DFT results

Formula	Space group	Theory	Remark	Result	experiment
NaPO$_{2}$NH	R-3, #148	DFT-HSE06	-	computed direct band gap 6.96 eV	-
Ta$_{3}$GdO$_{9}$	Pnma, #62	DFT-HSE06	-	computed direct band gap 4.32 eV	-
Cu$_{2}$GeSe$_{2}$S	Cc, #9	DFT-HSE06	-	computed direct band gap 0.72 eV; computed energy gap including spin-orbit interaction 0.70 eV	-
Au$_{2}$SiO$_{3}$	P2$_{1}$2$_{1}$2$_{1}$, #19	DFT-HSE06	-	computed direct band gap 2.15 eV; computed energy gap including spin-orbit interaction 1.63 eV	-
Ag18Bi5IrSe18	P1	DFT-HSE06	-	computed direct band gap 0.96 eV	-
IrMnO$_{4}$	I4$_{1}$md, #109	DFT-HSE06	-	computed direct band gap 1.54 eV	-
AlIn$_{3}$P$_{4}$	I-42m, #121	DFT-HSE06	-	computed direct band gap 1.99 eV; computed energy gap including spin-orbit interaction 1.95 eV	AlIn3P4 (alloy, P63mc): band gap = 2.05 eV (nanostructure, 300 K, cathodoluminescence)
Er3NiGaS7	P63	DFT-HSE06	4f levels left out	computed direct band gap 2.88 eV	-